Benchmark for L21 Co2TiSi

Lattice constant a
- experiment: 5.77 Å
- experiment: 5.733 Å (L2_1 Heusler, 300 K)
- experiment: 5.729 Å (powder X-ray diffraction)
- experiment: 5.747 Å (polycrystal, 295 K, X-ray diffraction)
- calculated, PBE0: 5.729 Å
- calculated, DFT (PBEsol): 5.681 Å
- calculated, r2SCAN meta-GGA: 5.714 Å
- calculated, r²SCAN+D3: 5.684 Å
- calculated, rVV10: 5.77 Å
- calculated, revTPSS: 5.688 Å
- calculated, RPBE: 5.793 Å
- calculated, r²SCANh: 5.713 Å
- calculated, optB88-vdW: 5.745 Å
- calculated, revPBE+D3: 5.65 Å
- calculated, DFT (PBE): 5.75 Å
- calculated, DFT-LDA: 5.621 Å
- calculated, HSEsol: 5.677 Å
- calculated, HSE06 hybrid DFT: 5.731 Å

Formation energy
- experiment: -245 kJ/mol, or -0.636 eV per atom (formation enthalpy, give or take 0.018, at 298 K, by direct synthesis calorimetry)
- experiment: -245.6 kJ/mol, or -0.6364 eV/atom (formation enthalpy, powder, 298 K, high-temperature direct synthesis calorimetry)
- calculated, RPBE: -0.634 eV/atom
- calculated, LAK: -0.537 eV/atom
- calculated, HSEsol: -0.76 eV/atom
- calculated, PET-OMat (a learned potential that was trained on PBE), at its own relaxed structure and not DFT's: -0.678 eV/atom
- calculated, DFT (PBE): -0.668 eV/atom
- calculated, MACE-MPA-0 (a learned potential that was trained on PBE), at its own relaxed structure and not DFT's: -0.659 eV/atom
- calculated, revTPSS: -0.767 eV/atom
- calculated, revPBE: -0.644 eV/atom
- calculated, PBE0: -0.722 eV/atom
- calculated, DFT-LDA: -0.749 eV/atom
- calculated, DFT (PBEsol): -0.73 eV/atom
- calculated, HSE06 hybrid DFT: -0.695 eV/atom
- calculated, r2SCAN meta-GGA: -0.685 eV/atom
- calculated, optB86b-vdW: -0.673 eV/atom

Net moment
- experiment: 0.49 μB (saturation moment per atom, L2_1)
- calculated, BEEF-vdW: 0.5 μB/atom
- calculated, DFT (PBEsol): 0.491 μB/atom
- calculated, AM05: 0.451 μB/atom
- calculated, HSE06+D3: 0.5 μB/atom
- calculated, DFT (PBE): 0.5 μB/atom
- calculated, r²SCAN+SOC: 0.5 μB/atom
- calculated, HSE06 hybrid DFT: 0.5 μB/atom
- calculated, rev-vdW-DF2: 0.497 μB/atom
- calculated, PBE+D3: 0.5 μB/atom
- calculated, LAK: 0.5 μB/atom
- calculated, r²SCAN+D4: 0.5 μB/atom
- calculated, r2SCAN meta-GGA: 0.5 μB/atom
- calculated, vdW-DF-cx: 0.477 μB/atom
- calculated, DFT-LDA: 0.383 μB/atom